WC run on Ga₃AlP₃As (space group Cm), under uniaxial strain of +3% in the [010] direction finished: mean atomic volume = 21 Å3/atom
PET-OMat-S (machine-learned potential) run on In2NSb (space group R3m), +0.75% uniaxial strain along [11-20] finished: mean atomic volume = 25 Å3/atom
spline MEAM (force field) run on omega-phase titanium finished: mean atomic volume = 17 Å3/atom; vs experiment: Ti (P63/mmc): volume = 17.64 Å³/atom (diffraction)
EAM (force field) run on Fe₂Co₃Pt (space group Cmmm), under uniaxial strain of -3% in the [001] direction finished: mean atomic volume = 11 Å3/atom
PBEsol run on TaVO₅ (space group Cmcm) finished: mean atomic volume = 16 Å3/atom; vs experiment: TaVO5 (Pnma): volume = 16.19 Å³/atom (diffraction)
PBE+D3(BJ) run on HfGeSn₃S₅Se₅ (space group P3m1) finished: mean atomic volume = 23 Å3/atom
PBE run on SrAl₂ZrO₆ (space group R32), pressure: 12 GPa finished: mean atomic volume = 10 Å3/atom
LDA run on cobalt monoboride (space group Pnma), under biaxial strain of -1.6% in the (001) plane finished: mean atomic volume = 7 Å3/atom; vs experiment: unstrained CoB (Pnma): volume = 7.86 Å³/atom (diffraction)
rigid-ion Morse (force field) run on manganese orthosilicate (space group Fd-3m) (remark: not the ground state) finished: mean atomic volume = 11 Å3/atom; vs experiment: Mn2SiO4 (Pnma): volume = 11.62 Å³/atom (diffraction)
PET-OMat-S+D3(BJ) (machine-learned potential) run on HfSSe (space group P2/m), under biaxial strain of +2.25% in the (100) plane finished: mean atomic volume = 24 Å3/atom
MACE-MPA-0 (machine-learned potential) run on orthorhombic potassium thioantimonate finished: mean atomic volume = 31 Å3/atom; vs experiment: volume = 29.12 Å³/atom (diffraction)
MACE-MPA-0 (machine-learned potential) run on Dion–Jacobson layered perovskite CsLaNb₂O₇ finished: mean atomic volume = 16 Å3/atom; vs experiment: volume = 15.49 Å³/atom (296 K, diffraction)
r2SCAN run on CsGeI₂Br (space group Pmmm) finished: mean atomic volume = 39 Å3/atom
GFN1-xTB (tight binding) run on In4SbAs3 (space group P-43m) finished: mean atomic volume = 30 Å3/atom
PBEsol run on rock-salt germanium monosulfide (space group Fm-3m) finished: mean atomic volume = 19 Å3/atom; vs experiment: GeS (Pnma): volume = 20.48 Å³/atom (diffraction)
PBE run on ZrTi3S8 (space group C222) finished: mean atomic volume = 21 Å3/atom
r2SCAN run on potassium hexafluoropalladate(IV) (space group Fm-3m) finished: mean atomic volume = 15 Å3/atom; vs experiment: K2PdF6 (P-3m1): volume = 14.68 Å³/atom (diffraction)
PBEsol run on SrCdAsF (space group P4/nmm) finished: mean atomic volume = 20 Å3/atom
MACE-MPA-0 (machine-learned potential) run on BaSrPb₂O₆ (space group P4/mmm) finished: mean atomic volume = 16 Å3/atom
PBEsol run on ferric chloride (space group Pm-3m), pressure: 6 GPa finished: mean atomic volume = 23 Å3/atom; vs experiment: FeCl3 (R-3) at ambient pressure: volume = 23.12 Å³/atom (diffraction)
PET-OMAD-S (machine-learned potential) run on LiIn₂Ge₂ (space group I4₁/amd) finished: mean atomic volume = 22 Å3/atom
PET-OMAD-S (machine-learned potential) run on In2Ga2N3As (space group Pm) finished: mean atomic volume = 16 Å3/atom
EAM (force field) run on Ti₂NiAl₃ (space group Pmm2) finished: mean atomic volume = 16 Å3/atom
WC run on ordered In₀.₂₅Al₀.₇₅P (space group R3m), under biaxial strain of +0.75% in the (10-10) plane finished: mean atomic volume = 22 Å3/atom